Computed values

Calculations on CuScTe2 [R3m] with HSE06 yield a calculated direct band gap of 1.43 eV, a calculated electronic band gap E<sub>g</sub> with SOC included of 0.40 eV and a calculated lowest direct energy gap with spin–orbit effects of 1.15 eV. Calculations on ordered Ba<sub>0.5</sub>Sr<sub>0.5</sub>CuO<sub>2</sub> [P4/mmm, no. 123] with r²SCAN shifted to the HSE06 gap yield a calculated absorption onset energy minus bandgap of 0.57 eV, a direct optical absorption onset E<sub>onset</sub> at 10 μm⁻¹ of 2.54 eV, an α at 589 nm (direct transitions only) of 0.00 per μm and an ideal PCE at 0.5 μm absorber thickness (direct transitions only) of 9.7 %. Calculations on Ag<sub>3</sub>Ga<sub>7</sub> [C2/m, no. 12] with r2SCAN yield a 4d-projected local density of states at the Fermi level per eV per silver atom of 0.062, a 4s-projected local density of states at the Fermi level per eV per gallium atom of 0.10 and a 4p-projected local density of states at the Fermi level per eV per gallium atom of 0.28. Calculations on CaO<sub>4</sub>V<sub>2</sub> [Fddd, no. 70] with r²SCAN+U yield a hull distance of 77 meV atom⁻¹ and a density of 4.07 g/cm³. Calculations on CuGa<sub>3</sub>Zr<sub>3</sub> [C2/m, no. 12] with r2SCAN yield a Cu–Ga nearest-neighbor distance of 2.37 angstrom, a closest Ga–Ga contact distance of 2.51 angstrom and a Zr–Ga nearest-neighbor distance of 2.78 angstrom. With r²SCAN+U, we obtain for gamma-cobalt metavanadate a magnetic moment per atom of 0.33 μ_B/atom. In experiments on it, the saturation moment per atom is 0.3222 μB (powder, in a saturating field, 2 K, magnetisation isotherm). Calculations on C<sub>16</sub>H<sub>10</sub>Br<sub>2</sub>F<sub>4</sub>N<sub>6</sub>O<sub>2</sub> [P-1, no. 2] with r²SCAN+rVV10 shifted to the HSE06 gap yield a n<sub>∞</sub> of 1.76, an ion-clamped dielectric constant of 3.11, a n(589 nm) of 1.80, an optical birefringence (λ → ∞) of 0.390, a 589 nm birefringence of 0.429 and a reciprocal dispersive power of 26. Calculations on Mn<sub>4</sub>MoNb<sub>5</sub> [P4/mmm, no. 123] with r2SCAN yield a heat of formation of 0.02 eV per atom.